Task: estimate the GGA-PBEsol result for the (11-20) surface of rhombohedral CdBeSSe (R3m, no. 160) (5.8 Å film).
Answer: calculated electronic band gap 2.24 eV

Q: What does optB88-vdW give for orthorhombic Ni2Hf3Si3 (Cmcm, no. 63)?
A: The calculated electronic band gap is 0.00 eV.

Task: estimate the GGA-PBEsol result for a film with its surfaces parallel to the (0001) planes of germanium nitride (about 8 Å thick).
Answer: calculated electronic band gap 0.68 eV

Q: What does HSE06@PBE give for a two-dimensional structure of 1T-tin diselenide (2 layers)?
A: The calculated electronic band gap is 1.24 eV.
Experimentally, bulk SnSe2 (trigonal, P-3m1) has a band gap of 0.97 eV (indirect).

Q: What does r²SCAN give for the (111) surface of VPt3 (Pm-3m) (4.5 Å film)?
A: The calculated electronic band gap is 0.00 eV.

Q: What does GGA-PBEsol give for trigonal AlGaIn2Sb4 (P3m1, no. 156)?
A: The calculated electronic band gap is 0.00 eV.

Task: estimate the PBE0@PBE result for rhombohedral InBiSe3 (R3m, no. 160).
Answer: calculated electronic band gap 1.33 eV
Experiment gives InBiSe3 (alloy, R-3m) a band gap of 0.85 eV (film, optical).

Task: estimate the LDA result for orthorhombic ordered Ga0.5Al0.5As (Pmc21, no. 26).
Answer: calculated electronic band gap 1.01 eV

Q: What does r2SCAN+rVV10 give for trigonal ordered Ga0.5Al0.5N (P3m1, no. 156)?
A: The calculated electronic band gap is 3.15 eV.

Task: estimate the WC result for trigonal cadmium germanium nitride (P3m1, no. 156).
Answer: calculated electronic band gap 0.00 eV

Task: estimate the GW (G0W0@PBE) result for HfTiO4 (Pc).
Answer: calculated electronic band gap 4.64 eV
Measurements on HfTiO4 (orthorhombic, Pbcn) find an optical gap of 3.42 eV (film, as deposited, indirect allowed transition, XPS Hf:Ti 0.48:0.52, optical absorption).

Q: What does GGA-PBE give for the (010) surface of monoclinic Lu2RbCsSe4 (C2/m, no. 12) (4.2 Å film)?
A: The calculated electronic band gap is 2.49 eV.

Task: estimate the HSEsol result for the (11-20) surface of MgSnSSe (R3m) (7.8 Å film).
Answer: calculated electronic band gap 1.90 eV

Q: What does SCAN give for the (110) surface of tetragonal magnesium tungstate (I41/amd, no. 141) (7.1 Å film)?
A: The calculated electronic band gap is 4.20 eV.
As measured, bulk MgWO4 (P2/c) has a band gap of 4.95 eV (77 K, excitation threshold of thermally stimulated luminescence).

Q: What does rev-vdW-DF2 give for the (0001) surface of corundum-type indium oxide (12.3 Å film)?
A: The calculated electronic band gap is 1.17 eV.
As measured, bulk In2O3 (corundum type, R-3c) has a band gap of 3.0 eV (approximate).

Q: What does HSE give for the (010) surface of monoclinic VTaO5 (P21/m, no. 11) (3.7 Å film)?
A: The calculated electronic band gap is 3.28 eV.

Q: What does GGA-PBE give for triclinic InAlP6O18 (P1, no. 1)?
A: The calculated electronic band gap is 4.67 eV.

Q: What does GGA-PBE give for a film with its surfaces parallel to the (10-10) planes of Li2Ca (about 11 Å thick, with Ba for the outermost Ca)?
A: The calculated electronic band gap is 0.00 eV.

Task: estimate the PBE+D3(BJ) result for the (100) surface of tetragonal ZnNaP (P4/nmm, no. 129) (6.0 Å film).
Answer: calculated electronic band gap 0.47 eV

Q: What does GGA-PBEsol give for the (100) surface of SrCa2F6 (I4/mmm) (7.8 Å film)?
A: The calculated electronic band gap is 5.73 eV.

Q: What does HSE06@PBE give for the (100) surface of SnSiO4 (P-421m) (4.5 Å film)?
A: The calculated electronic band gap is 4.31 eV.

Task: estimate the GGA-PBEsol result for monoclinic In2Cd (C2/m, no. 12).
Answer: calculated electronic band gap 0.00 eV

Task: estimate the r2SCAN+rVV10 result for tetragonal GaIn2PSb2 (I-4m2, no. 119).
Answer: calculated electronic band gap 0.00 eV

Task: estimate the r²SCAN result for Cu2O (Pn-3m).
Answer: calculated electronic band gap 0.77 eV
When it is measured, the band gap is 2.1 eV (direct).

Task: estimate the HSE06@PBE result for a two-dimensional structure of monoclinic Mo2WS6 (Cm, no. 8) (2 layers).
Answer: calculated electronic band gap 1.82 eV

Task: estimate the HSE06@PBE result for Mg3Zn3GaAl3O12 (Cm).
Answer: calculated electronic band gap 4.23 eV

Q: What does r²SCAN give for the (11-20) surface of rhombohedral Ti4CN3 (R-3m, no. 166) (6.0 Å film)?
A: The calculated electronic band gap is 0.00 eV.

Q: What does HSE give for the (0001) surface of rhombohedral yttrium oxide (R-3c, no. 167) (5.1 Å film)?
A: The calculated electronic band gap is 3.10 eV.
Measurements on bulk Y2O3 (Ia-3) find a band gap of 5.6 eV (approximate).

Task: estimate the GGA-PBE result for the (110) surface of half-Heusler PtTiGe (8.3 Å film) (remark: doubtful: the gap is so narrow that the bands may be crossed or inverted).
Answer: calculated electronic band gap 0.05 eV

Q: What does HSE06@PBE give for a two-dimensional structure of arsenic triselenide?
A: The calculated electronic band gap is 2.10 eV.

Q: What does BLYP give for cubic spinel cadmium indate?
A: The calculated electronic band gap is 1.01 eV.

Q: What does vdW-DF-cx give for hexagonal Sn3Sc (P63/mmc, no. 194)?
A: The calculated electronic band gap is 0.00 eV.